Simulation summary

## Cd5STe4 (space group R3m)
DFT-PBEsol results
formation energy per atom: -0.40 eV/atom

## Ni3PtFe4 (space group Cmmm)
EAM (force field) results
remark: without LO-TO splitting
highest phonon wavenumber at q = 0 (without LO–TO splitting): 290 1/cm

## Se3O4 (space group Pmmm)
optB88-vdW results
theoretical E_gap: 0.00 eV

## zinc-blende ZnS (space group F-43m), +3% shear strain between [110] and [001]
Stillinger-Weber (force field) results
remark: without LO-TO splitting
highest phonon wavenumber at q = 0 (without LO–TO splitting): 475 1/cm
measured: unstrained ZnS (F-43m): highest zone-centre phonon = 277 cm⁻¹ (Raman scattering at room temperature)

## TiO2(B)
Buckingham (force field) results
atomic volume: 11.9 Å^3/atom
measured: TiO2 (P42/mnm): volume = 10.40 Å³/atom (diffraction)

## GaSc2YN4 (space group I-4m2)
DFT-PBEsol results
hole conductivity effective mass (directional harmonic mean): 0.292 m_0

## Ba2CdTeS6 (space group I4/m), at 4.5 GPa
DFT-PBEsol results
lattice parameter a: 6.524 Å
unit-cell parameter c: 11.16 Å
density ρ: 4.942 g/cm3
average nearest-neighbor distance: 2.650 Å
shortest Te–X distance (X in the first shell): 2.533 Å
longest center-to-vertex distance in the Te coordination polyhedron: 2.634 Å

## ordered Hf0.75Ti0.25O2 (space group P2/m), +0.5% isotropic strain within the (100) plane
DFT-PBE results
atomic volume: 12.3 Å^3/atom